At the SevenNet-l3i5+D3(BJ) (machine-learned potential) level, K3Cl2I (P-6m2) shows a volume of 35 Å3/atom. According to WC, rock-salt PbTe (Fm-3m) (-1% biaxial strain in the (001) plane) has a volume of 33 Å3/atom. When unstrained PbTe (Fm-3m) is measured, the volume is 29.18 Å³/atom (diffraction). According to PBE, CdHgSTe (P3m1) has a volume of 32 Å3/atom. At the PBE level, trigonal Ni$_3$FeSi$_2$ (P$\bar{3}$m1, No. 164) (P = 12 GPa) shows a volume of 10 Å3/atom. At the r2SCAN level, Al4AsSb3 (Cm) (at 0.5 GPa) shows a volume of 28 Å3/atom. At the PBEsol level, tetragonal NbBiK$_2$O$_6$ (P4/mmm, No. 123) shows a volume of 14 Å3/atom. According to PET-OMat-S (machine-learned potential), tetragonal Cu$_2$CaSi$_2$ (I4/mmm, No. 139) (P = 6 GPa) has a volume of 15 Å3/atom. Measurements on Cu2CaSi2 (I4/mmm) at ambient pressure find a volume of 16.32 Å³/atom (diffraction). According to EAM (force field), tetragonal Pd$_3$Pt$_2$Co$_3$ (P4mm, No. 99) has a volume of 13 Å3/atom. According to PBE+D3(BJ), hexagonal ordered Hg$_{0.5}$Zn$_{0.5}$S (P6$_3$mc, No. 186) has a volume of 23 Å3/atom. At the PET-OMat-S (machine-learned potential) level, Ti2NCl (P-6m2) shows a volume of 13 Å3/atom. At the r2SCAN level, NaNbO3 (Amm2) shows a volume of 13 Å3/atom. In the lab, NaNbO3 (Pbcm) shows a volume of 11.89 Å³/atom (diffraction). At the PBE level, rock-salt InN (Fm-3m) shows a volume of 13 Å3/atom. When InN (P63mc) is measured, the volume is 15.39 Å³/atom (diffraction).